Al1 Lu2 Mn3 (R-3m, No. 166)
functional: r²SCAN
volume: 19.0 Å^3/atom

Be5Zn (F-43m)
functional: r²SCAN
formation energy: 0.06 eV per atom

hafnium oxysulfide (HfOS) (P213, No. 198)
functional: r²SCAN
conduction-band density of states effective mass: 4.27 mₑ
electron effective mass in the lightest direction: 1.26 mₑ
electron effective mass in the heaviest direction: 1.26 mₑ
CB to CB+1 separation ΔE at the CBM k-point: 0.10 eV
hole density-of-states effective mass: 2.49 mₑ
effective hole mass m_h* along the direction of smallest mass: 1.28 mₑ

Mo2 O8 Rb1 Sb1 (P2/c, No. 13)
functional: r²SCAN
total magnetic moment per atom: 0.00 μB per atom

B1 Rh2 (Pnma, No. 62)
functional: r²SCAN
formation energy: -0.23 eV per atom

Rb3BaHTe2 (I4mm)
functional: HSE06
calculated E_gap: 2.72 eV

rhombohedral potassium hexafluoroarsenate
functional: r²SCAN
remark: without LO-TO splitting
ω_max(Γ): 685 cm⁻¹
experiment: highest zone-centre phonon = 703 cm⁻¹ (powder, infrared absorption)

F5 Mn2 (P-1, No. 2), temperature: 300
functional: r²SCAN+U
remark: without scattering by spins
r2SCAN+U Boltzmann-transport lattice thermal conductivity κ_l along the highest-κ direction at 300 K: 3.18 W m⁻¹ K⁻¹
average lattice thermal conductivity of the isotopically pure crystal at 300 K (BTE, r2SCAN+U): 2.06 W m⁻¹ K⁻¹
lattice thermal conductivity along the a axis at 300 K from the Boltzmann transport equation with r2SCAN+U: 2.58 W m⁻¹ K⁻¹
b-axis lattice thermal conductivity κ_l at T = 300 K from Boltzmann transport theory at the r²SCAN+U level: 2.42 W m⁻¹ K⁻¹
lattice thermal conductivity along the c axis at 300 K (BTE, r2SCAN+U): 1.91 W m⁻¹ K⁻¹